Simulation summary

karrooite (magnesium dititanate) (No. 63)
functional: r²SCAN
volume: 11 Å³ per atom
measured: volume 11.37 Å³/atom (diffraction)

magnesium nitride (No. 224)
functional: r²SCAN
volume: 13 Å³ per atom

VCa2N3 (No. 15)
functional: r²SCAN
volume: 14 Å³ per atom
measured: volume 14.09 Å³/atom (293 K, diffraction)

MgY2Si2 (No. 127)
functional: r²SCAN
volume: 22 Å³ per atom

Cu4Ca3Si4 (No. 71)
functional: r²SCAN
volume: 17 Å³ per atom

ZrSi2O6 (C2/c)
functional: HSE06
volume: 13 Å³ per atom

CdI2-type hafnium disulfide
functional: r2SCAN+rVV10
volume: 22 Å³ per atom

Lu4Al2O9 (P21/c)
functional: HSE06
volume: 13 Å³ per atom

Cu3ScSe3 (R-3)
functional: HSE06
volume: 19 Å³ per atom

AuRu2Zr (No. 123)
functional: r²SCAN
volume: 16 Å³ per atom

V2HfO6 (No. 60)
functional: HSE06
volume: 10 Å³ per atom

UCaBa2O6 (No. 14)
functional: r²SCAN
volume: 16 Å³ per atom

MgAg2GeSe4 (No. 82)
functional: r²SCAN
volume: 26 Å³ per atom

CuGeAsTe (No. 160)
functional: r2SCAN+rVV10
volume: 24 Å³ per atom

ZnCr2Te4 (Fd-3m)
functional: r2SCAN+rVV10
volume: 26 Å³ per atom

diindium pentatelluride(I)
functional: r2SCAN+rVV10
volume: 35 Å³ per atom
measured: In2Te5 (C2/c): volume 35.19 Å³/atom (diffraction)

ordered Mg0.5Hg0.5Te (No. 160)
functional: HSEsol
volume: 33 Å³ per atom

ordered Ge0.125Si0.875 (No. 215)
functional: r2SCANh
volume: 20 Å³ per atom

ZnNi4Sc (No. 216)
functional: r²SCAN
volume: 12 Å³ per atom

double perovskite ReCaSr2O6
functional: r²SCAN
volume: 14 Å³ per atom

Hf3O3N2 (No. 63)
functional: r²SCAN
volume: 14 Å³ per atom

Sm5Zn (Cmcm)
functional: r²SCAN
volume: 31 Å³ per atom

Ca2Cu3Si5 (P-4m2)
functional: r²SCAN
volume: 16 Å³ per atom

Ba2ZnSi2O7 (P-421m)
functional: r2SCAN+U
volume: 15 Å³ per atom
measured: Ba2ZnSi2O7 (C2/c): volume 14.81 Å³/atom (293 K, diffraction)

PdFe5 (No. 123)
functional: r²SCAN
volume: 12 Å³ per atom

Ga3Sr3N5 (No. 15)
functional: r²SCAN
volume: 16 Å³ per atom

BeGeAs2 (No. 122)
functional: r2SCAN+rVV10
volume: 20 Å³ per atom

Sc2O2Se (No. 164)
functional: r²SCAN
volume: 14 Å³ per atom

ZrBiO4 (No. 2)
functional: r2SCAN+rVV10
volume: 13 Å³ per atom

orthorhombic InS (Pnnm)
functional: HSE06+D3
volume: 23 Å³ per atom
measured: volume 23.29 Å³/atom (diffraction)

Y4AsTe3 (No. 65)
functional: PBEsol
volume: 27 Å³ per atom

TlBr2 (No. 52)
functional: HSE06
volume: 40 Å³ per atom
measured: volume 36.14 Å³/atom (diffraction)